Computed values

At the DFT (LDA) level, Ni3InSn2 (space group P6/mmm) shows a cell volume per atom of 16 A^3/atom.
In experiments on unstrained NiGe (Pnma), the volume is 13.40 Å³/atom (diffraction). At the DFT (r2SCAN) level, orthorhombic nickel germanide (+0.8% equibiaxial strain in (010)) shows a cell volume per atom of 13 A^3/atom.
Experiment gives MoO3 (Pnma) a volume of 12.69 Å³/atom (diffraction). At the DFT-PBEsol level, alpha-MoO3 (space group Pnma) shows a cell volume per atom of 13 A^3/atom.
At the SevenNet-l3i5 (machine-learned potential) level, tetragonal InAu₆ (space group #123) shows a cell volume per atom of 20 A^3/atom.